Task: estimate the r2SCAN result for Ir$_{6}$Sn$_{5}$B$_{2}$ [P-62m].
Answer: C$_{11}$ 313 GPa, C$_{12}$ 130 GPa, C$_{13}$ 108 GPa, C$_{33}$ 430 GPa and C$_{44}$ 38.0 GPa

Q: What does r2SCAN + SOC give for PtGe2Te2Se2 [C2/m]?
A: The hole-band spin splitting is 0.00 meV, the valence-band spin-splitting constant is 0.00 eV Å, the conduction-band spin splitting is 0.00 meV and the spin-splitting parameter α of the conduction band is 0.00 eV Å.

Q: What does r2SCAN+rVV10 give for C$_{24}$H$_{10}$F$_{10}$Hg [P-1]?
A: The m$_{h}$* (11° from b) is 23 m_0.

Task: estimate the r2SCAN result for Mn$_{4}$Pd$_{5}$Pt [C2/m].
Answer: C$_{46}$ 6.8 GPa

Task: estimate the r2SCAN result for ScAuZn$_{11}$ [C2/m].
Answer: C$_{46}$ 2.4 GPa

Task: estimate the r2SCAN shifted to the HSE06 gap + SOC result for PbAlBrCl$_{4}$ [C2/m].
Answer: refractive index in the long-wavelength limit 1.80, high-frequency dielectric constant 3.24, refractive index at 589 nm 1.85, double refraction at long wavelengths 0.092, Δn(589 nm) 0.108 and Abbe number V$_{d}$ 20

Task: estimate the r2SCAN result for CaCu$_{2}$Al$_{10}$ [Fmmm].
Answer: imaginary part of the interband dielectric function at 0.5 eV 167, imaginary part of the interband dielectric function at 0.75 eV 103, imaginary part of the interband dielectric function at 1 eV 75, imaginary part of the interband dielectric function at 1.25 eV 55, imaginary part of the interband dielectric function at 1.5 eV 42 and imaginary part of the interband dielectric function at 2 eV 28

Task: estimate the r2SCAN result for LaPdGaN [P4/nmm] (remark: metallic, and in good metals electrons carry most of the heat).
Answer: κ$_{e}$ (Wiedemann–Franz, 300 K) 25 W/(m K), K/G 2.40, longitudinal sound velocity 4.95 km/s, shear-wave speed c$_{s}$ 2.56 km/s, v$_{m}$ 2.86 km/s, Debye characteristic temperature 328 K and minimum lattice thermal conductivity κ$_{min}$ 0.83 W/(m K)

Task: estimate the r2SCAN result for LiSr$_{2}$BiO [P4/mmm].
Answer: m$_{e}$* 0.20 m_0

Q: What does r2SCAN give for CaScGa$_{2}$ [P4/mmm]?
A: The number of electrons in occupied 3d states per Sc atom is 1.9, the occupied Sc 3d band centre relative to E$_{F}$ is -1.96 eV, the number of electrons in occupied 4s states per Ga atom is 1.4, the occupied Ga 4s band centre relative to E$_{F}$ is -6.28 eV, the number of electrons in occupied 4p states per Ga atom is 2.6 and the occupied Ga 4p band centre relative to E$_{F}$ is -2.16 eV.

Q: What does r2SCAN+rVV10 give for europium dichloride [Pnma]?
A: The C$_{11}$ is 67.3 GPa, the C$_{12}$ is 31.6 GPa, the C$_{13}$ is 28.1 GPa, the C$_{22}$ is 54.2 GPa, the C$_{23}$ is 32.8 GPa and the C$_{33}$ is 77.2 GPa.

Q: What does r2SCAN give for CsNbF6 [R-3]?
A: The average volume per atom is 18.1 Å^3/atom.
In experiments on it, the volume is 18.22 Å³/atom (diffraction).

Task: estimate the r2SCAN result for SnRuS [P2$_{1}$/c].
Answer: average imaginary part of the interband relative permittivity (800–2500 nm) 28

Q: What does r2SCAN give for TlPuO(AsO4) [C2/c]?
A: The m$_{e}$* is 4.40 m_0.

Q: What does r2SCAN give for Na$_{2}$AgCaF$_{6}$ [P1]?
A: The formation energy is -2.80 eV atom⁻¹.

Task: estimate the r2SCAN result for EuCd [Pm-3m].
Answer: average Eu Bader charge 1.12 e and average Cd Bader charge -1.12 e